Zr6Sn2Si (P-62m) was studied in r²SCAN, where its imaginary dielectric function ε2 (interband only) at 3 eV equals 17 and its imaginary dielectric function ε2 (interband only) at 5 eV equals 8.5.

Sr2Au3Ga4Si (P-4m2) was studied in r²SCAN, where its plasma energy equals 4.87 eV, its Fermi velocity vF (rms) equals 6.95 ×10⁵ m/s, its ρ0 × λ equals 14.9 ×10⁻¹⁶ Ω m², its lowest free-carrier plasma energy equals 3.14 eV, its max. plasma freq. equals 5.54 eV and its resistivity × MFP along the best axis equals 11.8 ×10⁻¹⁶ Ω m².

Within r²SCAN, CoIr (Pmma) is found to have a ⟨q_Bader⟩(Co) of 0.44 e and a ⟨q_Bader⟩(Ir) of -0.44 e.

Within r²SCAN, Sc2Mn3Fe (Cmcm) is found to have a plasma energy of 2.13 eV, a Fermi velocity vF (rms) of 2.36 ×10⁵ m/s, a ρ0 × λ of 28.3 ×10⁻¹⁶ Ω m², a lowest free-carrier plasma energy of 1.71 eV, a max. plasma freq. of 2.33 eV and a resistivity × MFP along the best axis of 24.0 ×10⁻¹⁶ Ω m².

RbTlGeSe2S (C2/m) was studied in r²SCAN+rVV10, where its average Bader volume per Rb atom equals 28.6 Å³, its average Bader volume per Tl atom equals 31.9 Å³, its average Bader volume per Ge atom equals 14.4 Å³, its average Bader volume per Se atom equals 37.7 Å³ and its average Bader volume per S atom equals 31.2 Å³.

Pt4CuZnAl2 (R-3m) was studied in r²SCAN, where its L* value equals 77, its a* equals 1, its b* equals 8 and its chroma (C*ab) equals 8.

MgB2O(OH)6 (P42/n) was studied in r²SCAN, where its modulus of the boron nuclear quadrupole coupling e²Qq/h equals 0.354 MHz and its highest B NQR frequency equals 0.200 MHz.

Gd2S3-type Y2O3 (Pnma) was studied in r²SCAN, where its energy above the hull (EAH) equals 101 meV per atom, its cohesive energy Ec equals 7.12 eV per atom and its density equals 5.86 g cm⁻³. As measured, Y2O3 (Ia-3) has a cohesive energy of 7.21 eV per atom (with the zero-point motion left in, extrapolated to 0 K, from enthalpies of formation and atomisation). As measured, Y2O3 (cubic, Ia-3) has a density of 5.03 g/cm³ (X-ray density).

V3CSe3 (P21/m) was studied in r²SCAN, where its ⟨q_Bader⟩(V) equals 1.40 e, its ⟨q_Bader⟩(C) equals -1.81 e and its ⟨q_Bader⟩(Se) equals -0.79 e.

V6MoCr5 (Cmmm) was studied in r²SCAN, where its Vzz(Mo) equals 1.43 ×10²¹ V/m², its Mo quadrupolar asymmetry parameter ηQ equals 0.02, its modulus of the molybdenum nuclear quadrupole coupling e²Qq/h equals 0.758 MHz and its highest Mo NQR frequency equals 0.227 MHz.

Sc3MgC (C2/m) was studied in r²SCAN, where its net magnetic moment μ equals 0.25 Bohr magnetons per atom.

Within r²SCAN, TbTiSi (P4/nmm) is found to have an incompressibility of 93 GPa.

Ti3Nb2Al3 (Immm) was studied in r²SCAN (remark: metallic, and in good metals electrons carry most of the heat), where its bulk modulus divided by modulus of rigidity equals 2.17, its speed of longitudinal sound waves equals 6.40 km/s, its vt equals 3.42 km/s, its mean sound velocity vm equals 3.82 km/s, its Debye temp. equals 444 K and its κL,min equals 1.1 W/(m·K).

Within r²SCAN, Li4MgRh2Ge (P-4m2) is found to have a V/N of 13.9 A^3/atom.

AgScW2O8 (P1) was studied in r²SCAN, where its V/N equals 12.7 A^3/atom.

CaSc3Al8 (R3m) was studied in r²SCAN, where its shortest Al–Al distance equals 2.67 angstrom, its nearest-neighbour bond length d(Sc–Al) equals 3.09 angstrom and its nearest-neighbour bond length d(Ca–Al) equals 3.18 angstrom.